Ag₂CuSbTe₄ [No. 121] was studied in r2SCAN+rVV10, where its atomic volume equals 30.7 Å^3/atom.

Al₂Si₂O₇ [No. 12] was studied in r2SCAN meta-GGA, where its atomic volume equals 9.8 Å^3/atom.

Within rev-vdW-DF2, Bi2In2Te5 [P-3m1] is found to have an atomic volume of 35.7 Å^3/atom.

Within r2SCAN meta-GGA, Cu4ZnGa4Al3 [P-43m] is found to have an atomic volume of 15.5 Å^3/atom.

Nb5C4N [R3m] was studied in r2SCAN meta-GGA, where its atomic volume equals 11.1 Å^3/atom.

Within r2SCAN meta-GGA, YHfOF₅ [No. 26] is found to have an atomic volume of 11.7 Å^3/atom.

Ga3AsSe2 [P3m1] was studied in r2SCAN+rVV10, where its atomic volume equals 23.9 Å^3/atom.

Within r2SCAN+rVV10, Cs2PbSbF [R3m] is found to have an atomic volume of 35.8 Å^3/atom.

When Cu2Sc2Ge4O13 (P21/m) is measured, the volume is 12.42 Å³/atom (diffraction). Within r2SCAN+U, Cu2Sc2Ge4O13 [P21/m] is found to have an atomic volume of 12.5 Å^3/atom.

Within r2SCAN meta-GGA, LiZn3 [Pnma] is found to have an atomic volume of 14.0 Å^3/atom.

Tl₂Ge₂O₅ [No. 60] was studied in HSE06 hybrid DFT, where its atomic volume equals 19.0 Å^3/atom.

Within r2SCAN+U, LiCr(TeO₃)₂ [No. 4] is found to have an atomic volume of 13.6 Å^3/atom.

MgPb₂Bi₂ [No. 164] was studied in r2SCAN meta-GGA, where its atomic volume equals 33.1 Å^3/atom.

Ag₂Be₆GaAlO₁₀ [No. 6] was studied in r2SCAN meta-GGA, where its atomic volume equals 8.6 Å^3/atom.

LaBiO4 [C2/c] was studied in r2SCAN meta-GGA, where its atomic volume equals 14.9 Å^3/atom.

PbTi3O7 [Cm] was studied in HSE06 hybrid DFT, where its atomic volume equals 12.2 Å^3/atom.

BiSbSe₃ [No. 62] was studied in HSE06+D3, where its atomic volume equals 26.0 Å^3/atom.

Within r2SCAN meta-GGA, IrGaSi₆ [No. 166] is found to have an atomic volume of 18.6 Å^3/atom.

Within r2SCAN+U, BaThV2O6 [P21/m] is found to have an atomic volume of 12.5 Å^3/atom.

KNaLi₂Mg₂Si₂S₈ [No. 81] was studied in r2SCAN+rVV10, where its atomic volume equals 21.1 Å^3/atom.

Within r2SCAN meta-GGA, GdBiV₂O₈ [No. 119] is found to have an atomic volume of 14.0 Å^3/atom.

Within r2SCAN meta-GGA, LaY₂C₆ [No. 12] is found to have an atomic volume of 14.9 Å^3/atom.

Within r2SCAN meta-GGA, LuAuO₂ [No. 166] is found to have an atomic volume of 15.6 Å^3/atom.

BiInS₂ [No. 194] was studied in optB86b-vdW, where its atomic volume equals 26.1 Å^3/atom.

Within r2SCAN+U, Zn₃MnO₄ [No. 121] is found to have an atomic volume of 12.2 Å^3/atom.

Within r2SCAN meta-GGA, Sn₂GeSi [No. 122] is found to have an atomic volume of 27.9 Å^3/atom.

indium beta-alumina (InAl₁₁O₁₇) was studied in r2SCAN meta-GGA, where its atomic volume equals 10.7 Å^3/atom.

Within r2SCAN+U, Pt2HfO6 [P-31m] is found to have an atomic volume of 11.4 Å^3/atom.

LaRu₂Ga₂B [No. 123] was studied in DFT (PBEsol), where its atomic volume equals 16.1 Å^3/atom.

Cu₂TiO₃ [No. 59] was studied in r2SCAN+U+rVV10, where its atomic volume equals 10.4 Å^3/atom.

Within HSE06+D3, KZnGaAs₂ [No. 62] is found to have an atomic volume of 21.9 Å^3/atom.

Within DFT (PBEsol), Zr₂Rh₂GeTe [No. 115] is found to have an atomic volume of 19.4 Å^3/atom.